tetragonal CsAgCl$_2$ by r2SCAN+rVV10 => ρ 4.25 g/cm^3, energy relative to the most stable decomposition products -7 meV atom⁻¹, cohesive energy 3.16 eV/atom
intermetallic V$_{11}$Ga$_5$ (I422) by PBE => shear modulus μ 42 GPa, modulus of elasticity in tension 117 GPa
SrMgSnS$_4$ (strontium magnesium tin sulfide) (Ama2) by HSE06 => computed smallest valence-to-conduction band separation at the same k-point 3.67 eV
B5 P1 S2 Se2 (P3m1) by r2SCAN => ρ 3.43 g/cm^3, energy relative to the most stable decomposition products 52 meV atom⁻¹, cohesive energy 4.85 eV/atom
ordered Ba$_{0.5}$Sr$_{0.5}$S (R$\bar{3}$m) by r2SCANh => magnetization M 0.00 μB/atom
WF$_3$ (tungsten fluoride) (P6$_3$/mcm), NM calculation by r2SCAN+rVV10 => formation enthalpy -1.83 eV/atom
MgSn7 (Fm-3m) by PBE => computed electronic band gap 0.00 eV
KAl3P2S2 (P-4m2) by r2SCANh => mean atomic volume 23.5 Å^3/atom
ThICl3 (I213) by PBE => ρ 3.52 g/cm^3, energy relative to the most stable decomposition products 46 meV atom⁻¹, cohesive energy 4.31 eV/atom
Tl$_4$MoO$_5$ (thallium molybdenum oxide) (P2$_1$) by r2SCAN => mean atomic volume 24.5 Å^3/atom
hexagonal La2O3 (P-3m1) by r2SCAN => bulk modulus B 122 GPa; vs measured: bulk modulus = 113 GPa (powder, high-pressure equation of state)
spinel MnFe$_2$O$_4$, double counting: following, kelvin: 600 by PBEsol+DMFT at 600 K, paramagnetic => computed paramagnetic-phase band gap from dynamical mean-field theory 4.3 eV, maximum persistent local magnetic moment along one axis in the paramagnetic state (DMFT) 4.8 μB, max. local √⟨m_z²⟩ (DMFT) 4.79 μB; vs measured: MnFe2O4 (Fd-3m): optical gap = 1.5 eV (nanostructure, 6 nm, diffuse reflectance)
intermetallic LaPtSn (F$\bar{4}$3m) by r2SCAN => maximum on-site magnetic moment 0.15 μB, saturation magnetization 0.11 T, magnitude of the spin polarization at the Fermi level 70 %, FM stabilisation energy against the most favourable competing order 9.8 meV per magnetic atom
Na$_3$Co$_2$AlO$_6$ (sodium cobalt aluminum oxide) (C2/m) by r2SCAN => formation enthalpy -1.99 eV/atom
CeTa2B3 (Cmcm) by PBE => mean atomic volume 13.9 Å^3/atom
FeVF8 (P21) by r2SCAN+rVV10 => ρ 3.22 g/cm^3, energy relative to the most stable decomposition products 11 meV atom⁻¹, cohesive energy 4.51 eV/atom
UTa3C2N2 (P63/mmc) by r2SCAN => computed electronic band gap 0.00 eV
Fe1 O5 P1 Ti1 (C2/m) by r2SCAN+U => computed smallest valence-to-conduction band separation at the same k-point 1.42 eV
ZnAl4TcS8 (Cm) by r2SCAN+rVV10 => mean atomic volume 17.6 Å^3/atom
Ca4CoO5 (R-3m) by r2SCAN+U => mean atomic volume 12.8 Å^3/atom
Os2IrHg2Zn (P4/mmm) by r2SCAN => formation enthalpy 0.75 eV/atom
Mg1 O7 P2 Sr1 (P2$_1$/c) by r2SCAN => ρ 3.39 g/cm^3, energy relative to the most stable decomposition products 0 meV atom⁻¹, cohesive energy 5.65 eV/atom
K$_4$BeP$_2$ (potassium beryllium phosphide) (R$\bar{3}$m) by HSE06 => computed smallest valence-to-conduction band separation at the same k-point 1.85 eV, ρ 1.67 g/cm^3, energy relative to the most stable decomposition products -77 meV atom⁻¹
CsAu$_2$I$_3$ (cesium gold iodide) (Cmcm) by r2SCAN+rVV10 => formation enthalpy -0.54 eV/atom
RbNaTe (rubidium sodium telluride) (P4/nmm) by PBE => mean atomic volume 38.4 Å^3/atom
TlMn$_3$O$_6$ (thallium manganese oxide) (Cm) by r2SCAN+rVV10 => shear modulus μ 27 GPa, modulus of elasticity in tension 72 GPa
NaBa$_2$PuO$_6$ (sodium barium plutonium oxide) (P2$_1$/c) by r2SCAN => smallest principal value of the conduction-band effective mass tensor 18.77 m_0, electron DOS mass 18.81 m_0, CB to CB+1 separation ΔE at the CBM k-point 0.07 eV, minimum CB to CB+1 separation ΔE$_{min}$ around the CBM 0.00 eV, smallest principal effective mass of holes 4.44 m_0, effective hole mass m$_h$* along the direction of largest mass 32.61 m_0
Nb$_2$FeB$_2$ (niobium iron boride) (Pbam) by r2SCAN => formation enthalpy -0.65 eV/atom
RbZnAs (rubidium zinc arsenide) (P6$_3$/mmc), temperature: 300, doping: 20 by r2SCAN => n-type Fermi surface complexity factor N$_v$*K* at 10²⁰ cm⁻³ and 300 K 1.8, n-type PF_best/PF_worst at room temperature and the optimal doping for the best axis 3.6, Fermi surface complexity factor at room temperature for a hole concentration of 10²⁰ cm⁻³ 1.9, peak σS² along the most favourable axis relative to σS² along the least favourable axis at equal p-type doping (300 K) 49.8
P1 Ru1 Se1 (P2$_1$/c) by PBEsol => ρ 7.28 g/cm^3; vs measured: density = 7.14 g/cm³ (arsenopyrite type, 298 K, X-ray density)
HgCd2F6 (P-3m1) by HSE06 => computed electronic band gap 3.92 eV
intermetallic Ti$_2$Ni (Cmmm) by r2SCAN => magnetization M 0.00 μB/atom